Formula  System  Method  Average volume per atom [Å³ per atom]  experimental value
orthorhombic barium titanate  -2.4% [100] uniaxial strain  PET-MAD-S 1.6 (machine-learned potential)  13.0  unstrained BaTiO3 (Amm2): volume 12.87 Å³/atom (diffraction)